Calculated properties

[r2SCAN] HoIn2O4Cl in P4/mmm, tetragonal (remark: doubtful: the cell isn't fully relaxed): formation enthalpy = -2.13 eV/atom
[PBEsol] La2Lu2In2O (lanthanum lutetium indium oxide) in I4/mmm, tetragonal: formation enthalpy = -1.20 eV/atom
[r2SCAN+rVV10] NbPt2Se3Te3 in Cm (remark: doubtful: it includes the strain energy of another functional's geometry): formation enthalpy = -0.42 eV/atom
[SOGGA11] Hf3TiS2Se6 in P3m1 (remark: doubtful: it includes the strain energy of another functional's geometry): formation enthalpy = -1.34 eV/atom
[r2SCAN] K2PdSe2 (potassium palladium selenide) in Cmc2_1, orthorhombic: formation enthalpy = -1.04 eV/atom
[PBEsol] Zr5In2Sn in I4/mmm: formation enthalpy = -0.42 eV/atom
[PBEsol] ScAlPAs in Cm, monoclinic: formation enthalpy = -0.72 eV/atom
[PET-OMat-S (machine-learned potential)] YRu2Li3 intermetallic in P6/mmm, hexagonal: formation enthalpy = 0.11 eV/atom
[MACE-MPA-0 (machine-learned potential)] YNi4InAl2 intermetallic in R-3m, rhombohedral: formation enthalpy = -0.40 eV/atom
[SCAN] epsilon-Ti2N in P42/mnm: formation enthalpy = -1.50 eV/atom; vs experimental value: formation enthalpy = -397.4 kJ/mol (handbook value quoted as experimental)
[rVV10] C13H17F2N5O2Pt in P-1, triclinic: formation enthalpy = -0.30 eV/atom
[HSE06] La5ScSb6 in C2/m (remark: doubtful: it includes the strain energy of another functional's geometry): formation enthalpy = -1.42 eV/atom
[PBEsol] Ir4CuAl3 intermetallic in Pmmm, orthorhombic: formation enthalpy = -0.67 eV/atom
[PBEsol] Fe2PtGa3 intermetallic in P4/mmm, tetragonal: formation enthalpy = -0.27 eV/atom
[r2SCAN] IrPtNi2Al4 intermetallic in I4mm, tetragonal: formation enthalpy = -0.83 eV/atom
[SevenNet-0 (machine-learned potential)] TaNbRu3Co3 intermetallic in P-4m2, tetragonal: formation enthalpy = -0.13 eV/atom
[LDA] MnTiVTe4 (manganese titanium vanadium telluride) in Cm, monoclinic (remark: not the ground state; doubtful: it includes the strain energy of another functional's geometry): formation enthalpy = -0.31 eV/atom
[PET-OMat-S (machine-learned potential)] TiCo2CuAlGa in Pmm2, orthorhombic, Pmm2 order with 0% unlike pairs: formation enthalpy = -0.35 eV/atom
[LDA] Ti3SnN (titanium tin nitride) in Cmcm, orthorhombic (remark: doubtful: it includes the strain energy of another functional's geometry): formation enthalpy = -1.22 eV/atom
[RPA@r2SCAN] ZrTiMoPd intermetallic in P4mm, tetragonal: formation enthalpy = -0.38 eV/atom
[HSE06] Fe4CoNi3 in P4/mmm: formation enthalpy = -0.15 eV/atom
[MACE-MPA-0 (machine-learned potential)] CoIr4Fe3 in I4/mmm: formation enthalpy = -0.01 eV/atom
[r2SCAN] Cs2PtF5 (cesium platinum fluoride) in P4/mmm, tetragonal: formation enthalpy = -2.32 eV/atom
[r2SCAN+D3(BJ)] ScZr2As (scandium zirconium arsenide) in Cmcm, orthorhombic: formation enthalpy = -0.84 eV/atom
[LDA] Zr3Fe2Cu intermetallic in P4/mmm, tetragonal: formation enthalpy = -0.25 eV/atom
[PBEsol] Nb2Fe3 intermetallic in I4/mmm, tetragonal: formation enthalpy = -0.04 eV/atom
[HSE06] ordered Sn0.5Ge2.5Pb in Pmm2, orthorhombic (remark: doubtful: it includes the strain energy of another functional's geometry): formation enthalpy = 0.18 eV/atom
[HSE06] Mn6Ga2Al intermetallic in C2/m, monoclinic (remark: doubtful: it includes the strain energy of another functional's geometry): formation enthalpy = 0.04 eV/atom
[PBEsol] Ba2CoZnO2S2 in P3m1: formation enthalpy = -1.64 eV/atom
[SevenNet-l3i5+D3(BJ) (machine-learned potential)] ScSeF in Pmmn, orthorhombic: formation enthalpy = -2.58 eV/atom
[MACE-MPA-0 (machine-learned potential)] ReRuFeAl intermetallic in F-43m, cubic: formation enthalpy = -0.10 eV/atom
[r2SCAN] Mn3Ni in Pm-3n: formation enthalpy = 0.41 eV/atom